We ran DFT-r2SCAN on zinc substituting for iridium (Zn_Ir) in L10 VIr (substituted fraction x = 1/16) and found that its lattice constant a is 2.732 Å, its lattice constant c is 3.655 Å, its mean distance from the doped site to its 12 nearest neighbours is 2.722 Å and its change in volume per atom is 0.002 %. We ran DFT-HSE06 on aluminum substituting for silicon (Al_Si) in silicon(IV) oxide (#58) (substituted fraction x = 1/16) and found that its lattice constant a is 5.095 Å, its lattice constant b is 8.856 Å, its lattice constant c is 8.732 Å, its mean distance from the doped site to its 4 nearest neighbours is 1.731 Å and its change in volume per atom is 1.567 %. When In substituting for Ag (next to 8 Ag and 4 Au) in Au2Ag3 (I4/mmm) (1 in 15) is calculated with DFT-r2SCAN, the lattice constant a is 2.923 Å, the lattice constant c is 20.49 Å, the mean distance from the doped site to its 12 nearest neighbours is 2.933 Å and the change in volume per atom is 1.039 %. When TbTiSi (#129) is calculated with DFT-PBEsol, the lattice constant a is 3.974 Å, the lattice constant c is 7.465 Å, the density is 6.618 g/cm³, the mean distance to the nearest neighbour is 2.750 Å and the shortest distance between two atoms is 2.658 Å. In the lab, it shows a = 4.024, c = 7.574 Å (diffraction). When bismuth substituting for indium (Bi_In) in chalcopyrite silver indium ditelluride (substituted fraction x = 1/10) is calculated with DFT-HSE06, the lattice constant a is 6.550 Å, the lattice constant c is 12.92 Å, the mean distance from the doped site to its 4 nearest neighbours is 3.017 Å and the change in volume per atom is 1.242 %. When a (111)-cut slab of Cs2MnBr6 (~12 Å thick, indexed on the ordered crystal's axes) is calculated with DFT-PBEsol, the lattice constant a is 7.450 Å, the mean distance to the nearest neighbour is 2.707 Å and the height between the outermost atoms is 8.901 Å. When Co4IrAl5 (#12) is calculated with DFT-r2SCAN, the lattice constant a is 7.016 Å, the lattice constant b is 4.049 Å, the lattice constant c is 8.602 Å, the density is 7.950 g/cm³, the mean distance to the nearest neighbour is 2.435 Å and the mean distance from Ir to its 8 nearest neighbours is 2.514 Å. When Mg4In3Ga2 (#12) is calculated with DFT-r2SCAN, the lattice constant a is 9.638 Å, the lattice constant b is 4.469 Å and the lattice constant c is 9.448 Å. When aluminum substituting for germanium (Al_Ge) (site 1 of 11) in ordered Sn0.125Ge0.6875Si0.1875 (#6) (dopant: Al, 9.09%) is calculated with DFT-r2SCAN, the lattice constant a is 7.081 Å, the lattice constant b is 4.043 Å, the lattice constant c is 13.49 Å, the mean distance from the doped site to its 4 nearest neighbours is 2.500 Å and the change in volume per atom is 0.423 %. When Zr4PtGa3 (#123) is calculated with DFT-r2SCAN, the lattice constant a is 3.041 Å, the lattice constant c is 16.00 Å, the density is 8.633 g/cm³, the mean distance to the nearest neighbour is 2.929 Å and the mean distance from Ga to its 12 nearest neighbours is 2.979 Å. We ran DFT-r2SCAN on GaBi2 (#139) and found that its lattice constant a is 3.815 Å, its lattice constant c is 11.75 Å, its density is 9.474 g/cm³, its mean distance to the nearest neighbour is 3.063 Å and its shortest distance between two atoms is 3.046 Å. When Si substituting for As (site 2 of 3) in In8As3Sb5 (Cm) (1 in 9) is calculated with DFT-r2SCAN, the lattice constant a is 7.811 Å, the lattice constant b is 4.511 Å, the lattice constant c is 29.70 Å, the mean distance from the doped site to its 4 nearest neighbours is 2.616 Å and the change in volume per atom is -0.307 %. When La4GeAsS2 (#10) is calculated with DFT-r2SCAN, the lattice constant a is 7.407 Å, the lattice constant b is 4.317 Å and the lattice constant c is 7.476 Å. We ran DFT-HSE06 on NaGaGeO4 (#82) and found that its lattice constant a is 5.091 Å and its lattice constant c is 7.847 Å. When Ag substituting for Cu in Hf3Cu2Zn3 (P-62m) (1 in 6) is calculated with DFT-r2SCAN, the lattice constant a is 6.565 Å, the lattice constant c is 3.635 Å, the mean distance from the doped site to its 9 nearest neighbours is 2.761 Å and the change in volume per atom is 1.717 %. When Ge2Si5C (#38) is calculated with DFT-PBEsol, the lattice constant a is 3.666 Å, the lattice constant b is 7.481 Å and the lattice constant c is 10.51 Å. We ran DFT-PBEsol on tungsten substituting for molybdenum (W_Mo) (site 3 of 3) in a sheet of TaMo3ReS10 (substituted fraction x = 1/6) and found that its lattice constant a is 3.163 Å, its lattice constant b is 13.72 Å, its height between the outermost atoms is 3.181 Å, its mean distance from the doped site to its 6 nearest neighbours is 2.401 Å and its change in area per atom is 0.014 %. We ran DFT-r2SCAN on Hf2NiSi3 (#69) and found that its lattice constant a is 7.235 Å, its lattice constant b is 7.661 Å, its lattice constant c is 13.27 Å, its density is 9.031 g/cm³, its mean distance to the nearest neighbour is 2.372 Å and its mean distance from Ni to its 3 nearest neighbours is 2.133 Å. When HfRhCoGa (#216) is calculated with DFT-PBEsol, the lattice constant a is 6.101 Å, the density is 11.99 g/cm³, the mean distance to the nearest neighbour is 2.642 Å and the shortest distance between two atoms is 2.642 Å. When Fe2Co2Pd3Ni (#10) is calculated with DFT-PBEsol, the lattice constant a is 4.516 Å, the lattice constant b is 2.605 Å and the lattice constant c is 8.576 Å. We ran DFT-r2SCAN on zirconium substituting for tantalum (Zr_Ta) (site 3 of 4) in Ta2WAlC2 (#156) (substituted fraction x = 1/16) and found that its lattice constant a is 3.083 Å, its lattice constant c is 19.01 Å, its mean distance from the doped site to its 3 nearest neighbours is 2.257 Å and its change in volume per atom is 0.697 %. We ran DFT-r2SCAN on Ca4In2O (#141) and found that its lattice constant a is 4.919 Å and its lattice constant c is 27.62 Å. When Ag7Au (#2) is calculated with DFT-r2SCAN, the lattice constant a is 2.917 Å, the lattice constant b is 5.029 Å, the lattice constant c is 10.02 Å, the density is 11.42 g/cm³, the mean distance to the nearest neighbour is 2.892 Å and the mean distance from Au to its 12 nearest neighbours is 2.905 Å. When Al2SbBi (#122) is calculated with DFT-HSE06, the lattice constant a is 6.259 Å, the lattice constant c is 12.51 Å, the density is 5.213 g/cm³, the mean distance to the nearest neighbour is 2.694 Å and the shortest distance between two atoms is 2.678 Å. When Sr3Cu2Ge3 (Cmcm) is calculated with DFT-r2SCAN, the lattice constant a is 4.263 Å, the lattice constant b is 11.53 Å and the lattice constant c is 16.02 Å. When antimony substituting for arsenic (Sb_As) (9-fold site) in SrRh6As4 (#187) (substituted fraction x = 1/12) is calculated with DFT-r2SCAN, the lattice constant a is 7.282 Å, the lattice constant c is 3.852 Å, the mean distance from the doped site to its 9 nearest neighbours is 2.617 Å and the change in volume per atom is 1.522 %. When YTi2Co2 (#139) is calculated with DFT-r2SCAN, the lattice constant a is 4.136 Å and the lattice constant c is 9.781 Å. We ran DFT-PBEsol on SmSeO3Cl (Pnma) and found that its lattice constant a is 7.210 Å, its lattice constant b is 7.103 Å and its lattice constant c is 8.940 Å. Experimentally, it has a = 7.3, b = 7.079, c = 8.956 Å (on the paper's own axes). We ran DFT-PBEsol on UCu2Si2 (#129) and found that its lattice constant a is 3.997 Å, its lattice constant c is 9.513 Å, its density is 9.206 g/cm³, its mean distance to the nearest neighbour is 2.457 Å and its mean distance from U to its 16 nearest neighbours is 3.077 Å. When Mn substituting for Ni (site 1 of 3) in Fe4PtNi3 (P4/mmm) (1 in 12) is calculated with DFT-r2SCAN, the lattice constant a is 3.640 Å, the lattice constant c is 7.260 Å, the mean distance from the doped site to its 12 nearest neighbours is 2.590 Å and the change in volume per atom is 1.192 %. We ran DFT-r2SCAN on Ti4PdAu (#123) and found that its lattice constant a is 3.066 Å, its lattice constant c is 10.52 Å, its density is 8.310 g/cm³, its mean distance to the nearest neighbour is 2.771 Å and its mean distance from Ti to its 13 nearest neighbours is 2.921 Å. We ran DFT-r2SCAN on arsenic substituting for selenium (As_Se) in Al2Se2Te (#109) (substituted fraction x = 1/16) and found that its lattice constant a is 7.328 Å, its lattice constant c is 10.88 Å, its mean distance from the doped site to its 3 nearest neighbours is 2.437 Å and its change in volume per atom is 0.834 %.